First-principles data

Crystal & Space group & System & Method & Remark & Result & measured \\
\hline
cubic TlPbBr3 & Pm-3m, No. 221 & - & revPBE+D3(BJ) & - & elastic modulus C44 3.21 GPa; ν_H 0.332 & - \\
tetragonal Pb2NbZrO6 & P4/mmm, No. 123 & +1% biaxial strain parallel to (001) & DFT (r2SCAN) & - & DOS near E_F (about ±0.2 eV) 0.368 states/eV per atom; ΔE vs. the undeformed cell 2.898 meV/atom; mean in-plane normal stress in the tension-positive convention 3.176 GPa & - \\
orthorhombic SnGeO4 & Cmmm, No. 65 & +1.5% [001] uniaxial strain & PET-MAD-S 1.6 (machine-learned potential) & - & frequency of the lowest Γ-point optical mode (negative values denote imaginary frequencies) 143.1 1/cm & - \\
trigonal TiO2 & P3_221, No. 154 & +1.6% [1-100] uniaxial strain & Buckingham (force field) & - & ΔE vs. the undeformed cell 0.517 meV/atom; uniaxial stress (tension positive) 0.496 GPa & - \\
monoclinic BaSiF6 & P2/m, No. 10 & - & DFT (r2SCAN) & - & calculated minimum direct band gap 3.021 eV & - \\
tapiolite-(Mn) (MnTa2O6) & - & - & DFT (PBEsol) & - & average volume per atom 11.6 A^3/atom & MnTa2O6 (Pbcn): volume = 11.71 Å³/atom (diffraction) \\
orthorhombic IrPt2 & Immm, No. 71 & +3% biaxial strain parallel to (001) & DFT (PBE) & - & unit-cell parameter a 2.883 Å; cell length b 4.031 Å; c 8.141 Å; theoretical density 20.44 g/cm^3; avg. NN distance r_NN 2.704 Å; smallest first-neighbour distance of iridium 2.723 Å & - \\
rhombohedral Cd3Mn2Te5 & R-3m, No. 166 & spins antiparallel between neighbouring (10-10) planes & DFT (PBE) & doubtful: it includes the strain energy of another functional's geometry & energy referenced to the solution from a ferromagnetic initial guess -31.17 meV per Mn atom & - \\
CuPt-type InGaAs2 & - & - & DFT (PBE) & - & average volume per atom 27.0 A^3/atom & - \\
GaAlPSb & Pmm2 & - & DFT (PBE) & - & average electron effective mass 0.16 m0 & - \\
Pb2RuSnO6 & I4/m & - & RPBE & - & calculated band gap E_g 0.00 eV & - \\
ZrSSe & - & isolated sheet & DFT (PBE) & doubtful & IP 5.89 eV & - \\